{"formula": "PbSi3O8", "sg": "No. 5", "xc": "HSE06@PBE", "calculated energy band gap [eV]": 3.69}
{"formula": "cinnabar-type mercury telluride", "xc": "PET-MAD-S 1.6 (machine-learned potential)", "volume per atom [Å³/atom]": 33.3, "experiment": "HgTe (F-43m): volume = 33.50 Å³/atom (diffraction)"}